First-principles data

Experiment gives NiPS3 (C2/m) a = 5.815, b = 10.087, c = 6.627 Å (monoclinic layered, powder XRD, on the paper's own axes).
Q: What does AM05 give for monoclinic NiPS<sub>3</sub> (C2/m, monoclinic) (remark: it relaxed far from the starting structure)?
A: The unit-cell edge length a is 5.734 Å, the b lattice parameter is 9.925 Å, the lattice parameter c is 9.993 Å and the β is 103.18 degrees.

When PrAlO3 (R-3c) is measured, a = 5.334, c = 12.97 Å.
Q: What does vdW-DF-cx give for rhombohedral perovskite PrAlO<sub>3</sub>?
A: The unit-cell edge length a is 5.352 Å and the lattice parameter c is 12.962 Å.

Measurements on ErSi (Cmcm) find a = 4.19, b = 10.35, c = 3.78 Å (diffraction, on the paper's own axes).
Task: estimate the vdW-DF-cx result for orthorhombic ErSi (Cmcm, orthorhombic).
Answer: unit-cell edge length a 4.193 Å, b lattice parameter 10.354 Å and lattice parameter c 3.777 Å

In experiments on CaZrO3 (Pnma), a = 5.761, b = 8.021, c = 5.594 Å (on the paper's own axes).
Task: estimate the r²SCAN result for orthorhombic CaZrO3 (Pnma).
Answer: unit-cell edge length a 5.769 Å, b lattice parameter 8.011 Å and lattice parameter c 5.577 Å